cubic Na3SbSe4, +1.5% biaxial (001) strain at constant perpendicular cell length | PBEsol | calculated minimum direct band gap: 0.899 eV
beta-brass (CuZn) (Pm-3m, #221) | PBEsol | unit cell dimension a: 2.908 angstrom | D_calc: 8.701 g cm⁻³ | average distance from each atom to its closest neighbor: 2.519 angstrom; vs lab value: a = 2.94 Å (β-brass, CsCl type, 298 K), density 8.32 g/cm³ (zhanghengite, calculated from X-ray cell)
NaCl-type SrS, uniaxial strain ε = +1.2% along [111] | PBEsol | V/N: 26.8 A^3/atom; vs lab value: unstrained SrS (Fm-3m): volume 27.14 Å³/atom (diffraction)
AuCu3-type LaPd3 | rSCAN (remark: doubtful: it includes the strain energy of another functional's geometry) | formation energy from the elements: -0.83 eV/atom
Ti2Ag (I4/mmm, #139) | PET-OMAD-S (machine-learned potential) | V/N: 16.5 A^3/atom
ScAlN2 (P-4m2, #115), biaxial ε_∥ = -1%, (001) plane | PBEsol | bulk modulus: 174 GPa
B1 MgS, shear strain of +4.5% between the [110] and [001] directions | PBE | calculated band-gap energy: 2.53 eV
antifluorite Na2Se (Fm-3m), +1% biaxial strain in the (111) plane | PET-OMAD-S (machine-learned potential) | V/N: 26.3 A^3/atom; vs lab value: unstrained Na2Se (Fm-3m): volume 26.31 Å³/atom (diffraction)
SrMg2N2 (P-3m1, #164), biaxial ε_∥ = +0.8%, (0001) plane | PBEsol | c13: 51.05 GPa | c33: 180.6 GPa | c44: 83.66 GPa | ΔE vs. the undeformed cell: 1.154 meV/atom | avg. in-plane stress (+ = tension): 1.676 GPa | Hill-averaged Poisson ratio: 0.194
body-centered tetragonal In, uniaxial strain ε = -1.2% along [100] | PBEsol | N(E) within ~0.2 eV of E_F: 0.443 states/eV per atom | avg. Fermi velocity v_F: 15.07 10⁵ m/s | directionally averaged bare plasma frequency: 10.78 eV | (ρλ)_avg over directions: 6.973 10⁻¹⁶ Ω m²; vs lab value: unstrained In (I4/mmm): plasma energy 10.9 eV (unrestricted Drude plus two-Lorentz fit)
AgCuTi (P3m1, #156) | EAM (force field) | modulus of rigidity (Hill average): 34.17 GPa | E_Hill: 92.87 GPa | c11: 170.1 GPa | c12: 86.18 GPa | c13: 71.92 GPa | c33: 188.8 GPa
NbMoN2 (Imm2, #44), in the WMoN2 lattice | PBEsol | electron-phonon coupling constant λ: 0.457 | electron mean free path (EMFP) at 300 K: 7.134 nm
Cu3AlGa2O6 (C2/m, #12) | LDA | enthalpy of mixing ΔH_mix from the R-3m end members CuGaO2 and CuAlO2: 5.178 meV/atom
NiCu2Ag (P4/mmm) | LDA (VWN) (remark: doubtful) | avg. Fermi velocity v_F: 5.007 10⁵ m/s
Zr2Ni (I4/mcm, #140), under 3 GPa pressure | PBEsol | out-of-plane (c-axis) ρλ product: 12.58 10⁻¹⁶ Ω m²
KZnP (P6_3/mmc, #194) | PBEsol | D_calc: 3.159 g cm⁻³ | average distance from each atom to its closest neighbor: 2.700 angstrom | unit cell dimension a: 4.042 angstrom | lattice parameter c: 10.06 angstrom | average nearest-neighbor distance at the 3-coordinate P site: 2.334 angstrom; vs lab value: a = 4.09, c = 10.14 Å (diffraction)